r²SCAN+rVV10 predicts that C15H9ClO (space group P21) has an electrons per atom (filled shells, C 2p) of 2.8, a band centre from the valence band top (filled shells, C 2p) of -4.97 eV, an electrons per atom (filled shells, H 1s) of 0.7, a band centre from the valence band top (filled shells, H 1s) of -6.10 eV, an electrons per atom (filled shells, O 2p) of 4.6 and a band centre from the valence band top (filled shells, O 2p) of -3.57 eV.
hybrid DFT (HSE06) predicts that InTiVCl6 (space group C2/c, no. 15) has a calculated band gap of 2.15 eV.
r²SCAN+rVV10 gives Pb3Te2Cl2 (space group C2/m, no. 12) an electrons per atom (filled shells, Pb 6s) of 2.0, a band centre from the valence band top (filled shells, Pb 6s) of -7.49 eV, an electrons per atom (filled shells, Pb 6p) of 1.6, an electrons per atom (filled shells, Te 5s) of 1.8, a band centre from the valence band top (filled shells, Te 5s) of -10.50 eV and an electrons per atom (filled shells, Te 5p) of 4.4.
DFT (r2SCAN) gives RbTe2O6 (space group Fd-3m, no. 227) a states at the Fermi level of 0.036 per eV per atom.
When MnTiO3 (R3c) is measured, the Néel temperature is 24 K (II) and the Curie-Weiss temperature is -175 K (II, high-pressure modification, magnetic susceptibility). When MnTiO3 (R-3) is measured, the highest magnon energy is 10.7 meV (at 2 K, by inelastic neutron scattering). r²SCAN+U predicts that MnTiO3-II has a Neel temperature of 26 K, a mean field temperature of 51 K, a Curie Weiss temperature of -123 K, a magnon bandwidth of 5.4 meV, a fastest magnon speed of 1.7 km/s and a slowest magnon speed of 0.82 km/s.
DFT (r2SCAN) gives ScTiIr (space group Pnma, no. 62) an interband ε2 (3 eV) of 17 and an interband ε2 (5 eV) of 11.
DFT (r2SCAN) gives URuAsO (space group P4/nmm, no. 129) a sizes of spin moments (with spin-orbit coupling, U) of 1.79 μB.
DFT (r2SCAN) predicts that LiGd(CO3)2 (space group C2/c) has a mean Bader charge (Li) of 0.90 e, a mean Bader charge (Gd) of 2.32 e, a mean Bader charge (C) of 2.39 e and a mean Bader charge (O) of -1.33 e.
r²SCAN+rVV10 gives Li5InBr8 (space group F-43m) an energy above hull of 47 meV/atom, a cohesive energy of 3.10 eV/atom and a density of 3.77 g/cm³.
In the lab, Fe (fcc, Fm-3m) shows a saturation moment per atom of 2.5 μB (film, metastable fcc, epitaxial, high-spin, lattice constant 3.65 A). DFT (r2SCAN) gives fcc Fe (space group Fm-3m) a magnetisation of 2.70 T and a spin polarisation at Fermi level of -65 %.
DFT (r2SCAN) gives Y2Pt2Ga (space group Immm) an interband ε2 (3 eV) of 7.5 and an interband ε2 (5 eV) of 8.6.
r²SCAN+rVV10 predicts that Rb2CuBr3 (space group Pnma, no. 62) has a bulk modulus of 20 GPa.
DFT (r2SCAN) predicts that BaCuScS3 (space group Cmcm, no. 63) has a bulk over shear modulus of 1.66, a longitudinal sound speed of 5.14 km/s, a transverse sound speed of 2.97 km/s, a mean sound speed of 3.30 km/s, a Debye temperature of 354 K and a minimum lattice thermal conductivity of 0.80 W/(m K).
hybrid DFT (HSE06) predicts that RbPtF6 (space group P-1) has a calculated least direct gap of 1.58 eV.
DFT (r2SCAN) gives ScZr2Cu4Si4 (space group Immm) a mean Bader basin volume (Sc) of 11.3 Å³, a mean Bader basin volume (Zr) of 13.8 Å³, a mean Bader basin volume (Cu) of 13.4 Å³ and a mean Bader basin volume (Si) of 17.9 Å³.
r²SCAN+rVV10 predicts that Tl2Hg3Te4 (space group C2/c, no. 15) has a gap slope with pressure of -108 meV/GPa, a calculated gap slope with log volume of 2.50 eV, a calculated least direct gap slope with log volume of 2.50 eV and a hydrostatic bulk modulus of 23.2 GPa.